First-principles data

As measured, MoGe2 (Pnma) has a = 6.343, b = 3.451, c = 8.582 Å (diffraction, on the paper's own axes). As measured, MoGe2 (β, MoSi2 type, I4/mmm) has a density of 8.91 g/cm³ (calculated from X-ray cell).
Task: estimate the DFT (PBEsol) result for α-molybdenum digermanide.
Answer: lattice parameter a 6.323 Å, lattice parameter b 3.434 Å, cell length c 8.550 Å, density 8.630 g/cm3, mean distance to the closest neighbouring atom 2.577 Å and shortest interatomic distance d_min 2.532 Å